Computed values

| compound | space group | case | measured | functional | remark | result |
|---|---|---|---|---|---|---|
| CdTe | - | - | formation enthalpy -92 kJ/mol, or -0.477 eV/atom (298 K) | MS2 | doubtful: it includes the strain energy of another functional's geometry | formation energy -0.39 eV/atom |
| CSi | P3m1, No. 156 | - | CSi (4H, P63mc): band gap 3.26 eV (indirect) | GW (G0W0 from PBEsol) | - | calculated band gap 2.64 eV |
| orthorhombic Cu2GeSe3 | Imm2, No. 44 | -1.5% biaxial strain in the (001) plane | Cu2GeSe3 (Imm2): a = 5.589, c = 5.485 Å (298 K, on the paper's own axes); unstrained Cu2GeSe3 (Imm2): density 5.57 g/cm³ | r²SCAN | - | lattice constant a 3.926 Å; lattice constant b 11.55 Å; lattice constant c 5.643 Å; density 5.665 g/cm³; mean distance to the nearest neighbour 2.377 Å; shortest distance from Ge to its first shell of neighbours 2.365 Å |
| CuInTe2 | R3m, No. 160 | +0.8% biaxial strain in the (0001) plane | unstrained CuInTe2 (I-42d): volume 29.33 Å³/atom (diffraction) | GGA-PBEsol | - | volume 29.6 Å³/atom |
| Cd3SeTe2 | Imm2, No. 44 | -0.75% biaxial strain in the (010) plane | - | WC | - | hole mass (harmonic mean over directions) 0.139 m_e; energy relative to the unstrained cell 0.741 meV/atom; mean in-plane stress, positive in tension -0.487 GPa |
| MoS2Te2W | P-6m2, No. 187 | - | - | MACE-MPA-0+D3(BJ) (machine-learned potential) | - | elastic constant C44 13.39 GPa; Poisson's ratio (Hill average) 0.215 |
| Hf4S5Se3 | Cm, No. 8 | Cm order with 58% unlike pairs | - | PBE+D3(BJ) | - | formation energy -1.56 eV/atom |
| CsBiF6 | R-3 | +5.4% shear strain between [1-100] and [0001] | - | PBEsol+D3 | doubtful: the differences between the cells may be largely numerical noise or rounding | electron effective mass 1.16 m_e |
| Ti2NI | P-6m2 | - | - | PET-OMAD-S (machine-learned potential) | - | bulk modulus 128 GPa |
| CrTiNbN3 | P3m1 | -3% biaxial strain in the (0001) plane, other dimensions held | - | GGA-PBEsol | - | magnetic moment 0.34 μB/atom |
| MoSSe | Cm, No. 8 | +0.5% biaxial strain in the (100) plane | - | GFN1-xTB (tight binding) | doubtful: it relaxed to a cell whose proportions differ from the given one's by over 8% | hole mass (harmonic mean over directions) 1.256 m_e; energy relative to the unstrained cell 0.500 meV/atom; mean in-plane stress, positive in tension 0.835 GPa |
| Co2Cu | I4/mmm, No. 139 | - | - | SevenNet-0 (machine-learned potential) | - | formation energy 0.67 eV/atom |
| Ag2TaNbO6 | R3 | - | - | GGA-PBE | without LO-TO splitting | highest zone-center phonon 739 cm-1 |
| Ge3Si | P3m1, No. 156 | - | - | rev-vdW-DF2 | - | lowest optical phonon at the zone centre (negative if imaginary) 47.23 cm⁻¹ |
| MoN2O2Ti | C2/m, No. 12 | -0.5% biaxial strain in the (010) plane | - | GGA-PBEsol | - | electron effective mass 0.94 m_e |
| H8MgP2 | P-3m1, No. 164 | - | - | LDA | doubtful: it relaxed to a cell whose proportions differ from the given one's by over 8% | density of states within about 0.4 eV of the Fermi level 0.213 states/eV per atom |
| MoReSe4 | P-6m2, No. 187 | - | - | rev-vdW-DF2 | - | density of states within about 0.2 eV of the Fermi level 0.613 states/eV per atom |
| Tm6Co2Ga | Immm | - | - | GGA-PBE | - | formation energy -0.32 eV/atom |
| Ni3Pt3Sn2 | P-4m2, No. 115 | on the lattice of Pt3Ni3Pb2 | - | RPBE | doubtful | density of states within about 0.2 eV of the Fermi level 0.449 states/eV per atom |
| Al2AsSb | P3m1, No. 156 | +2% uniaxial strain along [0001] | - | GGA-PBE | - | volume 27.1 Å³/atom |
| γ-O7Si2Y2 | P21/c, No. 14 | -2.25% biaxial strain in the (001) plane, other dimensions held | - | GGA-PBEsol | - | hole mass (harmonic mean over directions) 2.050 m_e; energy relative to the unstrained cell 14.54 meV/atom; mean in-plane stress, positive in tension -8.244 GPa |
| Hg4P4PbSi | Amm2, No. 38 | - | - | GGA-PBEsol | doubtful: the cell's symmetry or starting geometry may have kept it from a lower structure | formation energy 0.18 eV/atom |
| Mo2Re2SeTe7 | Pm, No. 6 | - | - | optB88-vdW | - | density of states within about 0.4 eV of the Fermi level 0.451 states/eV per atom |
| LaAlTe3 | P3m1 | - | - | PBE+D3(BJ) | - | elastic constant C13 18.68 GPa; elastic constant C33 42.65 GPa; elastic constant C44 12.74 GPa; Poisson's ratio (Hill average) 0.297 |